First-principles data

PET-OMAD-S (machine-learned potential) gives ordered BeSn0.5Si0.5P2 [I-4] an atomic volume of 18.0 Å3/atom.

DFT-r2SCAN predicts that NbZn [P4/mmm] has an atomic volume of 15.9 Å3/atom.

DFT (LDA) gives ScCo3B2 [P6/mmm] (+1% uniaxial strain along [11-20]) an atomic volume of 9.7 Å3/atom. When unstrained ScCo3B2 (P6/mmm) is measured, the volume is 10.23 Å³/atom (diffraction).

DFT-HSE06 gives HgAsAlSeTe3 [P1] an atomic volume of 32.6 Å3/atom.